Task: estimate the r2SCAN meta-GGA result for Hf1 N2 Zn1 in Pna2_1.
Answer: shear modulus 51 GPa and Young's modulus 137 GPa

Q: What does Meep, on r2SCAN with the gap of HSE06 give for Pt2 Se4 Th1 in I4_1/a?
A: The wire-grid extinction ratio at 248 nm is 48.1 dB and the wire-grid transmittance at 248 nm is 40 %.

Task: estimate the r2SCAN meta-GGA result for O2 Pb1 Sc2 (102) in I4/mmm.
Answer: work function 3.24 eV

Q: What does HSE06 hybrid DFT give for Sr8Al4TaNb3O24 in Pm-3m?
A: The volume is 11.7 Å³ per atom.

Q: What does r2SCAN meta-GGA give for Y2AuC2 in I4/mmm?
A: The density is 7.79 g/cm³, the energy above competing phases is 282 meV/atom, the cohesive energy is 5.73 eV/atom and the states at Fermi level is 0.40 per eV per atom.

Task: estimate the r2SCAN meta-GGA result for Al1 In8 in I4/mmm.
Answer: energy of formation 0.06 eV per atom

Q: What does HSE06 hybrid DFT give for Ca2 Ge3 O8 in R-3m?
A: The calculated band gap is 4.56 eV.

Task: estimate the DD-r2SCANH result for Al2 Mg1 P4 Si1 in Pmc2_1.
Answer: calculated band gap 2.77 eV

Task: estimate the HSEsol result for chalcopyrite cadmium silicon diarsenide.
Answer: calculated least direct gap 1.54 eV, calculated band gap with spin-orbit coupling 1.49 eV, density 5.17 g/cm³ and energy above competing phases -54 meV/atom
In the lab, it shows a band gap of 1.6 eV, a band gap of 1.55 eV (chalcopyrite) and a density of 5.12 g/cm³ (chalcopyrite, 298 K, X-ray).

Q: What does r2SCAN meta-GGA give for Ge1 In2 N4 Zn1 in I-42m?
A: The calculated band gap is 0.77 eV.

Task: estimate the r2SCAN meta-GGA result for In4S5 in R-3m.
Answer: shear modulus 16 GPa and Young's modulus 41 GPa

Task: estimate the Boltzmann equation in PET-MAD, on a structure that the potential relaxed and DFT didn't result for Cs4 Cu2 Hg1 O4 in C2/m (temperature: 300).
Answer: mean lattice thermal conductivity at 300 K by the Boltzmann equation in a learned potential 0.44 W/(m K), lattice thermal conductivity in its best direction at 300 K by the Boltzmann equation in a learned potential 0.52 W/(m K), lattice thermal conductivity in its worst direction at 300 K by the Boltzmann equation in a learned potential 0.33 W/(m K), ratio of the best direction's lattice thermal conductivity to the worst's at 300 K by the Boltzmann equation in a learned potential 1.58, mean lattice thermal conductivity with one isotope of each element at 300 K by the Boltzmann equation in a learned potential 0.44 W/(m K) and mean width of the phonons, as a share of their frequency, at 300 K by the Boltzmann equation in a learned potential 7.30 %

Task: estimate the r2SCAN+rVV10 result for Cu1 Ge1 Ti1 in Pnma.
Answer: bulk modulus 153 GPa

Q: What does r2SCAN+rVV10 give for Ba3 Bi1 O1 in Pm-3m?
A: The bulk modulus is 43 GPa.

Task: estimate the DFT (PBEsol) result for YInSn2 in P4/mmm.
Answer: energy of formation -0.51 eV per atom

Task: estimate the r2SCAN+rVV10 result for cuprous phosphate in P-3m1.
Answer: density 5.37 g/cm³, energy above competing phases 101 meV/atom and cohesive energy 4.69 eV/atom

Task: estimate the r2SCANh result for Al1 As2 Cu1 S1 Si1 in C222_1.
Answer: energy of formation -0.48 eV per atom

Q: What does Boltzmann equation in r2SCAN give for Cd3 Cu9 S1 Sb3 Se12 Sn1 in R3 (temperature: 300)?
A: The mean width of the phonons, as a share of their frequency, in r2SCAN at 300 K is 8.5 %.

Q: What does DFT (PBEsol) give for SrCa4Se3 in I4mm?
A: The shear modulus is 22 GPa and the Young's modulus is 55 GPa.

Q: What does r2SCAN+U give for O6 Sr1 W2 in C2/m (remark: without scattering by spins)?
A: The lattice thermal conductivity along a at 300 K by the Boltzmann equation in r2SCAN+U is 5.17 W/(m K), the lattice thermal conductivity along b at 300 K by the Boltzmann equation in r2SCAN+U is 5.79 W/(m K), the lattice thermal conductivity along c at 300 K by the Boltzmann equation in r2SCAN+U is 3.03 W/(m K), the lattice thermal conductivity in its best direction at 300 K by the Boltzmann equation in r2SCAN+U is 5.79 W/(m K) and the mean lattice thermal conductivity with one isotope of each element at 300 K by the Boltzmann equation in r2SCAN+U is 4.69 W/(m K).

Task: estimate the r2SCAN meta-GGA result for Al8 Na2 Zn9 in R-3m.
Answer: density 4.41 g/cm³, energy above competing phases 60 meV/atom, cohesive energy 2.32 eV/atom and states at Fermi level 0.32 per eV per atom

Q: What does r2SCAN meta-GGA give for Ag1 As1 Ca2 Ge2 O12 Sc2 in I4_1/acd (temperature: 300)?
A: The lattice thermal conductivity in r2SCAN at 300 K in the best direction is 2.68 W/(m K), the mean lattice thermal conductivity with one isotope of each element at 300 K by the Boltzmann equation in r2SCAN is 2.44 W/(m K), the share of the heat-carrying phonons' scattering that is by four-phonon collisions at 300 K by the Boltzmann equation in r2SCAN is 7.8 %, the free path beyond which half of the heat is carried at 300 K by the Boltzmann equation in r2SCAN is 13.2 nm, the lattice thermal conductivity along a at 300 K by the Boltzmann equation in r2SCAN is 2.31 W/(m K) and the lattice thermal conductivity along b at 300 K by the Boltzmann equation in r2SCAN is 2.31 W/(m K).

Q: What does derived from AMSET without the carriers' screening of phonons (r2SCAN's bands fitted to HSE06's, with spin-orbit coupling), and from the phonons' Boltzmann equation (r2SCAN+rVV10) give for ScSbTe3 in Pnma?
A: The peak figure of merit with holes at 600 K for the lattice scaled from 300 K is 0.52.

Task: estimate the r2SCAN+rVV10 result for Rb2 Sn1 Te4 (11-1) in C2/m.
Answer: ionization potential 4.77 eV